Mo<sub>3</sub>VS<sub>7</sub>Se in No. 8, at 6 GPa
functional: PBE+D3(BJ)
remark: doubtful
electronic density of states near the Fermi level (within about 0.4 eV): 0.246 states/eV per atom

Mo<sub>2</sub>RuCuAl<sub>8</sub> in No. 25, -2% biaxial strain in the (001) plane
functional: PBEsol
electronic density of states near the Fermi level (within about 0.4 eV): 0.465 states/eV per atom
strain energy per atom: 14.52 meV/atom
average of the two in-plane principal stresses (tension taken as positive): -6.920 GPa

Ti5Sn3 in P63/mcm, -1.2% biaxial strain in the (0001) plane
functional: PW91
electronic density of states near the Fermi level (within about 0.4 eV): 0.962 states/eV per atom

Ru11Mo in Pmm2, +2% uniaxial strain along [100]
functional: PBE
electronic density of states near the Fermi level (within about 0.4 eV): 0.874 states/eV per atom
strain energy per atom: 7.198 meV/atom
axial stress under uniaxial loading (tensile positive): 8.302 GPa

Ti3V3Al2C4 in P-3m1
functional: LAK
electronic density of states near the Fermi level (within about 0.4 eV): 0.366 states/eV per atom

Co<sub>3</sub>NiSi<sub>8</sub> in No. 139, +1.5% uniaxial strain along [110]
functional: r²SCAN
electronic density of states near the Fermi level (within about 0.4 eV): 0.261 states/eV per atom

Nb<sub>3</sub>Mo<sub>3</sub>Co<sub>7</sub> in No. 160, +2% uniaxial strain along [0001]
functional: PBE
electronic density of states near the Fermi level (within about 0.4 eV): 1.308 states/eV per atom
strain energy per atom: 6.038 meV/atom
axial stress under uniaxial loading (tensile positive): 7.195 GPa

CrNbAs<sub>2</sub>Cl<sub>2</sub> in No. 10
functional: LDA
electronic density of states near the Fermi level (within about 0.4 eV): 0.678 states/eV per atom
largest atomic spin magnetic moment: 1.869 Bohr magnetons

ScB<sub>7</sub>N<sub>8</sub> in No. 187
functional: PBE
electronic density of states near the Fermi level (within about 0.4 eV): 0.090 states/eV per atom

Y5Si3C in P63/mcm, +1.2% uniaxial strain along [1-100]
functional: r²SCAN
remark: doubtful: the average over energy may be far from the value at the Fermi level itself, and can even change the other way
electronic density of states near the Fermi level (within about 0.4 eV): 0.502 states/eV per atom

MoPtS<sub>4</sub> in No. 164
functional: rVV10
electronic density of states near the Fermi level (within about 0.4 eV): 0.352 states/eV per atom

W3NbS8 in P-6m2, +3% biaxial strain in the (0001) plane
functional: PBE+D3(BJ)
remark: doubtful
electronic density of states near the Fermi level (within about 0.4 eV): 0.191 states/eV per atom

CrTiWN<sub>3</sub> in No. 164
functional: LAK
electronic density of states near the Fermi level (within about 0.4 eV): 0.405 states/eV per atom
spin polarization around the Fermi energy: -2.41 %
largest atomic spin magnetic moment: 2.517 Bohr magnetons

WMo<sub>5</sub>N<sub>6</sub> in No. 12, +2% uniaxial strain along [010], other dimensions held
functional: PBEsol
electronic density of states near the Fermi level (within about 0.4 eV): 0.474 states/eV per atom
strain energy per atom: 7.355 meV/atom
axial stress under uniaxial loading (tensile positive): 11.61 GPa

ZrPt6Si6 in P6/mmm
functional: PBEsol
electronic density of states near the Fermi level (within about 0.4 eV): 0.488 states/eV per atom

K<sub>2</sub>TlInO<sub>2</sub>Se<sub>2</sub> in No. 25, +3.6% shear strain between [100] and [001]
functional: rev-vdW-DF2
electronic density of states near the Fermi level (within about 0.4 eV): 0.206 states/eV per atom

WMoGeSi<sub>3</sub> in No. 6
functional: optB88-vdW
electronic density of states near the Fermi level (within about 0.4 eV): 0.155 states/eV per atom

Ta<sub>3</sub>Nb<sub>4</sub>N<sub>7</sub> in No. 12
functional: r²SCAN
electronic density of states near the Fermi level (within about 0.4 eV): 0.370 states/eV per atom

Sr<sub>3</sub>Zr<sub>2</sub>NbO<sub>9</sub> in No. 164
functional: PBEsol
electronic density of states near the Fermi level (within about 0.4 eV): 0.193 states/eV per atom

TaNb<sub>3</sub>O<sub>8</sub> in No. 65
functional: PBEsol
electronic density of states near the Fermi level (within about 0.4 eV): 0.469 states/eV per atom

AgCuAl<sub>3</sub> in No. 156
functional: revPBE
electronic density of states near the Fermi level (within about 0.4 eV): 0.279 states/eV per atom

WHfS3Te in P-6m2
functional: optB88-vdW
electronic density of states near the Fermi level (within about 0.4 eV): 0.312 states/eV per atom

W<sub>3</sub>MoFe<sub>8</sub> in No. 156
functional: PBE
remark: doubtful
electronic density of states near the Fermi level (within about 0.4 eV): 1.160 states/eV per atom
spin polarization around the Fermi energy: 8.17 %
largest atomic spin magnetic moment: 1.188 Bohr magnetons

Ti<sub>4</sub>CoNi<sub>3</sub>Si<sub>4</sub> in No. 6, -1% biaxial strain in the (001) plane
functional: SCAN
electronic density of states near the Fermi level (within about 0.4 eV): 0.557 states/eV per atom

Ruddlesden–Popper Sr<sub>3</sub>Ir<sub>2</sub>O<sub>7</sub> in No. 139
functional: SCAN
electronic density of states near the Fermi level (within about 0.4 eV): 0.503 states/eV per atom

RhCo in No. 164, -0.5% uniaxial strain along [11-20]
functional: PBE
electronic density of states near the Fermi level (within about 0.4 eV): 1.239 states/eV per atom
largest atomic spin magnetic moment: 1.815 Bohr magnetons
strain energy per atom: 0.333 meV/atom
axial stress under uniaxial loading (tensile positive): -1.614 GPa

Be12Ti in I4/mmm, +1.5% biaxial strain in the (100) plane
functional: PBE
electronic density of states near the Fermi level (within about 0.4 eV): 0.226 states/eV per atom
average of the two in-plane principal stresses (tension taken as positive): 4.918 GPa

Ta2WMoS8 in Pmm2
functional: PBE
electronic density of states near the Fermi level (within about 0.4 eV): 0.406 states/eV per atom

ZrTi<sub>2</sub>SnTe<sub>8</sub> in No. 12, -2.25% uniaxial strain along [010], other dimensions held
functional: LDA
electronic density of states near the Fermi level (within about 0.4 eV): 0.513 states/eV per atom

paramelaconite (Cu<sub>4</sub>O<sub>3</sub>), -1.5% biaxial strain in the (001) plane
functional: WC
electronic density of states near the Fermi level (within about 0.4 eV): 0.504 states/eV per atom
largest atomic spin magnetic moment: 0.002 Bohr magnetons
experiment: Cu4O3 (I41/amd): ordered moment = 0.46 μB (for Cu, on Cu²⁺, the only magnetic site, by neutron diffraction, on a natural single crystal)

HfTiN<sub>2</sub> in No. 12
functional: LAK
electronic density of states near the Fermi level (within about 0.4 eV): 0.388 states/eV per atom

Mn2HgTe3 in I-4m2, no spin
functional: r²SCAN
electronic density of states near the Fermi level (within about 0.4 eV): 1.071 states/eV per atom
total energy relative to the ferromagnetically initialized calculation: 2713 meV per Mn atom